## RuV7 [No. 139], (100) slab, 10.5 Å film
DFT-PBEsol results
electron work function: 4.80 eV

## Cu2NiPt [No. 139], neutral Cu vacancy (V_Cu), 32-atom cell
DFT-PBEsol results
remark: doubtful: the cells may be in different spin or electronic states, so their differences needn't come from the stated change
density of states N(E) averaged over approximately E_F ± 0.4 eV: 1.382 states/eV per atom

## F6FeMgSn [No. 5], neutral O at an interstitial site (O_i), 27-atom cell
DFT-HSE06 results
calculated energy separation between the highest filled and lowest empty states: 0.066 eV
net spin magnetization integrated over the cell: 14 Bohr magnetons
largest local magnetic moment (spin contribution): 4.117 Bohr magnetons

## Nb4NiInC2 [P-6m2], (11-20) surface, 4.7 Å film
HISS results
remark: doubtful: it includes the strain energy of another functional's geometry
surface energy per unit area: 2.49 J/m2

## TaIr [Pmma], Cu substituting for Ta (site 2 of 2), 1 in 12
r2SCAN+SOC results
density of states N(E) averaged over approximately E_F ± 0.4 eV: 0.686 states/eV per atom

## AsGe4N15Y8Zn4 [No. 8]
DFT-HSE06 results
lattice parameter along the a axis: 10.81 Å
unit-cell edge length b: 14.06 Å
c lattice constant: 8.499 Å

## InTi3 [No. 63]
DFT-r2SCAN results
density of states N(E) averaged over approximately E_F ± 0.4 eV: 1.128 states/eV per atom

## B2BaPt8Sr [No. 191], neutral Pt antisite on the B site (Pt_B), 36-atom cell
DFT-HSE06 results
density of states N(E) averaged over approximately E_F ± 0.4 eV: 0.384 states/eV per atom

## FeSiU [No. 62], (010) slab, 3.8 Å film
DFT-PBEsol results
density of states N(E) averaged over approximately E_F ± 0.2 eV: 1.529 states/eV per atom

## O6SbScSr2, film, in (010) orientation,, about 11 Å thick, with Se for the outermost O
HISS+SOC results
conduction band minimum below the vacuum level: 4.95 eV

## Au3Cu [No. 221], (311) slab, 3.6 Å film
DFT-HSE06 results
remark: doubtful
density of states N(E) averaged over approximately E_F ± 0.2 eV: 0.227 states/eV per atom

## Hf2S5TaTe [No. 156], Ti replacing Hf (Ti_Hf) (6-fold site), 1 in 8
rVV10 results
remark: doubtful
density of states N(E) averaged over approximately E_F ± 0.4 eV: 0.408 states/eV per atom

## AuMn2Zr3 [No. 123], (110) slab, 8.9 Å film
DFT-PBEsol results
magnetization M: 0.35 μB/atom

## CaClNSr [No. 160], (11-20) slab, 7.5 Å film
DFT-PBEsol results
conduction band minimum below the vacuum level: 1.56 eV

## HfMoN2 [No. 149]
DFT (LDA) results
density of states N(E) averaged over approximately E_F ± 0.4 eV: 0.331 states/eV per atom

## BiGaSb2Se6, Cd replacing Ga (Cd_Ga) in a sheet, 1 in 4
HISS results
remark: doubtful
net spin magnetization integrated over the cell: 1 Bohr magnetons

## HgP2 [No. 96], (001) slab, 14.7 Å film
DFT-HSE06 results
calculated band gap E_g: 1.96 eV

## CaPd5Si2Y [No. 123], La replacing Y (La_Y), 1 in 4
TM results
remark: doubtful: it includes the strain energy of another functional's geometry
substitution energy E_sub: 0.24 eV

## baddeleyite-type TiO2 [P21/c], W substituting for Ti, 1 in 8
DFT-PBEsol results
remark: doubtful: the moment doesn't fit the electron count, so bands are partly filled on this k-mesh
net spin magnetization integrated over the cell: 1.642 Bohr magnetons
largest local magnetic moment (spin contribution): 0.403 Bohr magnetons

## Cd3S4Se2Zn3 [No. 115], P replacing Se (P_Se), 1 in 4
DFT (LDA) results
remark: doubtful
net spin magnetization integrated over the cell: 0.000 Bohr magnetons
largest local magnetic moment (spin contribution): 0.000 Bohr magnetons

## Sc2HfRu3 [P4/mmm], neutral Sc vacancy, 24-atom cell, from the pure elements
DFT-HSE06 results
remark: doubtful: it includes the strain energy of another functional's geometry
formation enthalpy: 5.98 eV

## Pt2GeSi [Pmc21], neutral Pt vacancy (site 3 of 4), 32-atom cell
DFT (LDA) results
density of states N(E) averaged over approximately E_F ± 0.4 eV: 0.278 states/eV per atom

## M-type O4TaY, Sn replacing Ta (Sn_Ta), 1 in 4
optPBE-vdW results
net spin magnetization integrated over the cell: 0.999 Bohr magnetons
largest local magnetic moment (spin contribution): 0.205 Bohr magnetons

## Au3In2Pd2, film, in (100) orientation,, about 9 Å thick (on the ordered crystal's own axes), with Ag for the outermost Pd
DFT-r2SCAN results
electron work function: 4.24 eV

## AgHfZn [No. 129], neutral Ag antisite on the Hf site (Ag_Hf), 24-atom cell
optB88-vdW results
density of states N(E) averaged over approximately E_F ± 0.4 eV: 0.541 states/eV per atom

## RuScTa2 [No. 71]
PET-OMat-S (machine-learned potential) results
volume per atom: 17.6 Å3/atom

## TiPt3 [I4/mmm], (100) surface, 7.8 Å film
DFT-HSE06 results
electron work function: 4.74 eV
lab value: TiPt3 (Pm-3m): work function = 5.02 eV (single crystal, (111) face, ultraviolet photoelectron spectroscopy)

## hexagonal BaBr2 [No. 189], (10-10) slab, 14.6 Å film
DFT-r2SCAN results
conduction band minimum below the vacuum level: 2.30 eV

## AcLaSe4Tl2 [No. 10]
SevenNet-l3i5 (machine-learned potential) results
bulk modulus: 30 GPa

## 2H-Se2V, neutral O at an interstitial site (O_i), 24-atom cell, V-rich
r2SCAN+D3(BJ) results
formation enthalpy: 2.71 eV

## As5ScY4 [No. 87]
DFT (LDA) results
remark: doubtful: it includes the strain energy of another functional's geometry
ΔH_f: -1.58 eV/atom

## V2IrC [R3m]
r2SCAN+D3(BJ)-ATM+SOC results
remark: doubtful: it includes the strain energy of another functional's geometry
ΔH_f: -0.63 eV/atom